Computed values

LaLuSc2O6 [No. 164] by DFT (r2SCAN) -> V/N 14.1 Å³/atom
Rb3TaNb2O9 [No. 8] by SevenNet-0 (machine-learned potential) -> V/N 14.1 Å³/atom
HfSnO4 [No. 113] by DFT (PBE) -> V/N 12.7 Å³/atom
InBN2 [No. 156] by DFT (PBEsol) -> V/N 10.4 Å³/atom
ordered CdSe0.25Te0.75 [No. 115] by DFT (PBEsol) (remark: doubtful) -> V/N 32.7 Å³/atom
Heusler Rh2CuSn [Fm-3m], +1.2% biaxial strain in the (001) plane by DFT (PBE) -> V/N 15.1 Å³/atom; vs lab value: unstrained Rh2CuSn (Fm-3m): volume 14.51 Å³/atom (diffraction)
HfTaN2 [No. 187] by PET-OMAD-S (machine-learned potential) -> V/N 10.9 Å³/atom
Cs2NaLaCl6 (cesium sodium lanthanum chloride) [No. 123] by DFT (r2SCAN) -> V/N 33.6 Å³/atom